Calculated properties

MgCdZn4Te6 in P1 was studied in DFT (LDA), where its theoretical max. energy gap near EF equals 1.119 eV and its theoretical HOMO-LUMO energy gap ΔEHL equals 1.119 eV.

Measurements on undoped GaN (wurtzite, P63mc) find a band gap of 3.4 eV (optical). Ag substituting for Ga (AgGa) in NaCl-type GaN (substitution level 1/16) was studied in hybrid DFT (HSE06), where its theoretical max. energy gap near EF equals 0.632 eV, its theoretical HOMO-LUMO energy gap ΔEHL equals 0.632 eV, its net spin magnetic moment per cell equals 2 μB and its maximum site-projected spin moment equals 0.581 μB.

Within B1WC, Al₃GaSb₄ in P3m1, #156 is found to have a theoretical max. energy gap near EF of 1.194 eV and a theoretical HOMO-LUMO energy gap ΔEHL of 1.194 eV.

Ti substituting for vanadium (Ti_V) in F₆MnRb₂V in Fm3̄m, #225 (substitution level 1/4) was studied in DSH (remark: doubtful), where its theoretical max. energy gap near EF equals 3.924 eV and its theoretical HOMO-LUMO energy gap ΔEHL equals 3.924 eV.